First-principles data

NaInW2O8 (sodium indium tungstate) [P2, no. 3]
functional: DFT-PBEsol
volume per atom: 12.2 Å³/atom
lab value: NaInW2O8 (P2/c): volume 12.27 Å³/atom (diffraction)